First-principles data

crystal & space group & system & measured & method & remark & result \\
\hline
GeSn2Zn3O6 & P4mm & at 2 GPa & - & DD-r²SCANH & - & calculated smallest direct gap 3.009 eV \\
Cu$_{3}$Ti & No. 221 & - & - & optB88-vdW & - & formation energy 0.12 eV/atom \\
InN (indium nitride) & No. 136 & - & InN (wurtzite, P63mc): band gap 0.7 eV (298 K, approximate) & r²SCAN & - & calculated band gap 0.15 eV \\
L10 NiFe & - & at 8 GPa & - & GGA-PBEsol & without LO-TO splitting & highest zone-center phonon frequency 321 cm-1 \\
Lu5Se4S & I4/mmm & -3% biaxial strain in the (001) plane, other dimensions held & - & PET-MAD-S 1.6 (machine-learned potential) & - & energy relative to the unstrained cell 32.35 meV/atom; mean in-plane stress, positive in tension -8.654 GPa \\
MnTiCl6 & R-3 & +1.12% shear strain between [11-20] and [0001] & - & HSE & - & largest spin moment on one atom 4.573 μB; energy relative to the unstrained cell 0.210 meV/atom; shear stress 0.253 GPa \\
BiCuAg & No. 139 & on the lattice of AgCuSn & - & r²SCAN & - & density of states within about 0.2 eV of the Fermi level 0.379 states/eV per atom \\
MoO$_{2}$ (molybdenum dioxide) & No. 205 & +3.6% shear strain between [001] and [110] & - & r²SCAN & - & net magnetic moment 0.67 μB/atom \\
RuMo$_{3}$V$_{4}$ & No. 123 & - & - & GGA-PBEsol & - & density of states within about 0.2 eV of the Fermi level 0.627 states/eV per atom \\
AlGaZnS$_{4}$ & No. 82 & at 1 GPa & - & GLLB-SC & - & calculated band gap 4.90 eV \\
In$_{3}$ZnHf$_{4}$ & No. 139 & - & - & PET-OMat-S (machine-learned potential) & - & formation energy -0.15 eV/atom \\
La$_{2}$Sb$_{4}$O$_{8}$BrCl & No. 139 & - & - & r²SCAN & - & formation energy -2.16 eV/atom \\
ZrNi2Cu3 & P6/mmm & - & - & PET-OMat-S (machine-learned potential) & - & bulk modulus 149 GPa \\
Ga$_{2}$In$_{2}$BAs$_{5}$ & No. 8 & - & - & GGA-PBEsol & - & volume 22.6 Å³/atom \\
C$_{10}$H$_{6}$Te$_{2}$ & No. 2 & at 0.5 GPa & - & r²SCAN+D3(BJ) & - & mean electron effective mass 1.52 m_e \\
BaGd2Se3 & C2/m & +1.6% biaxial strain in the (100) plane & - & r²SCAN & - & net magnetic moment 0.00 μB/atom \\
Ru$_{2}$CoY$_{2}$ & No. 71 & - & - & PBEsol+DMFT & - & largest lasting moment of a d shell in the paramagnet 1.010 μB; largest instantaneous moment of a d shell 1.653 μB; mass enhancement of the quasiparticles 2.759 \\
HfZrSnO6 & I4mm & - & - & r²SCAN & - & volume 10.9 Å³/atom \\
Cd2SSe & R3m & - & - & HISS+SOC & - & calculated smallest direct gap 0.915 eV \\
TiPbGeO$_{5}$ & No. 15 & at 16 GPa & - & GLLB-SC & - & calculated band gap 2.87 eV \\
brownmillerite barium indate & - & - & optical gap 2.94 eV (at an unstated temperature, by diffuse reflectance spectroscopy, on a polycrystal) & HSE & - & calculated band gap 2.19 eV \\
GaAu$_{2}$Mg$_{2}$ & No. 71 & +2% biaxial strain in the (010) plane & - & BLYP & doubtful: it relaxed to a cell whose proportions differ from the given one's by over 8% & volume 20.8 Å³/atom \\
C$_{2}$As$_{2}$F$_{12}$N$_{2}$Te$_{4}$ & No. 14 & - & - & PET-OMat-S+D3(BJ) (machine-learned potential) & - & volume 18.4 Å³/atom \\
CuSiO$_{3}$ (copper metasilicate) & No. 51 & -2.4% biaxial strain in the (001) plane & - & DFT-LDA & not the ground state & largest spin moment on one atom 0.634 μB \\